LiLa2Ge4Si2 (Cmmm): calculated and measured properties

Volume
- calculated, DFT (r2SCAN): 21.43 Å³/atom
- expt.: 21.21 Å³/atom (293 K, diffraction)